HfPd (P4/nmm) / PBEsol+SOC (remark: doubtful: the average over energy may be far from the value at the Fermi level itself, and can even change the other way) / N(E) within ~0.4 eV of EF 0.918 states/eV per atom
HfTiGe (P4/mbm), superlattice, 1/1 stacking / LDA (remark: doubtful: the average over energy may be far from the value at the Fermi level itself, and can even change the other way) / N(E) within ~0.4 eV of EF 0.570 states/eV per atom
Sr₂CdNBi (P4/mmm) / PET-MAD-S 1.6 (machine-learned potential) / GH 36.27 GPa / E_VRH 88.50 GPa / C11 99.25 GPa / C12 12.81 GPa / C13 39.49 GPa / C33 95.38 GPa
MnSeS (P3m1), 1 + 1 superlattice / HSEsol / calculated Eg 0.00 eV
UCo4Sn (F-43m) / PBEsol / atomic volume 13.4 Å³/atom
SrCaIr₂O₆ (C2/m), superlattice, 2/2 stacking / vdW-DF-cx / net spin moment 0.05 μ_B/atom
LiAu₂ (Fd3̄m) / r2SCAN / atomic volume 19.2 Å³/atom
Cr₆CoRh (P4̄m2), superlattice, 2/2 stacking / r2SCAN (remark: doubtful) / atomic volume 11.9 Å³/atom
CaC2-type BaO₂ / BEEF-vdW / orientationally averaged effective hole mass (harmonic average) 3.096 m_0
Zr2Nb2AlGa (P4/nmm), 2 + 2 superlattice / PBEsol / reflectance (589 nm) 49.43 % / real part of the complex refractive index at 589 nm 3.289 / extinction coefficient k at 589 nm 2.761 / real part of the complex refractive index at 193 nm 1.549 / extinction coefficient k at 193 nm 2.083
Ti2SeS (P-3m1), 2 + 2 superlattice / HSE06 / N(E) within ~0.4 eV of EF 0.395 states/eV per atom
A15 V₃Ga / AM05 / N(E) within ~0.4 eV of EF 1.476 states/eV per atom
Mg₂Ga₂S₅, two-dimensional crystal, 2L, θ = 0°, S aligned over a deeper S atom / rVV10 / adhesion energy between the two layers 0.323 J/m2
Hf2ZrN (Cmmm) / OFR2 (remark: doubtful: it includes the strain energy of another functional's geometry) / ΔEf -1.08 eV atom⁻¹
CaMgSbI, two-dimensional crystal, parallel-stacked bilayer, I on top of Sb / r2SCAN / electron affinity (EA) 3.54 eV
HfZrNi₂Si₄ (P4mm) / r2SCAN / density ρ 6.922 g/cc / mean distance to the closest neighbouring atom 2.485 Å / a 3.676 Å / c lattice constant 8.865 Å / average distance from Si to its 4 nearest neighbors 2.442 Å
Rb₂Al₂BiAsH₂ (Pm), superlattice, 1/1 stacking / PBEsol / effective mass of electrons 0.13 m_0
α-AgGaO₂ / r²SCANh / calculated Eg 1.85 eV [lab value: band gap 2.5 eV (3-layer polytype, powder, diffuse reflectance)]
SnS₂ (Fd3̄m) / r2SCAN / ΔEf -0.50 eV atom⁻¹ [lab value: SnS2 (P-3m1): formation enthalpy -167 kJ/mol (298 K)]
V₃Mo₃RhGa (R3), superlattice, 1/1 stacking / AM05 / N(E) within ~0.4 eV of EF 1.108 states/eV per atom
Al2SSe2 (I41md) / LDA (remark: doubtful: it includes the strain energy of another functional's geometry) / ΔEf -0.88 eV atom⁻¹
AgAuCu₂Co₂Sn₂ (Pmmm), superlattice, 1/1 stacking / PBEsol / θD from elastic constants 291.0 K
MgCdAt4 (P2221), 4 + 4 superlattice / HSE06 / ΔEf -1.12 eV atom⁻¹
CuAuS2F2 (P2/c), 2 + 2 superlattice / r²SCAN+D3(BJ)-ATM / atomic volume 16.4 Å³/atom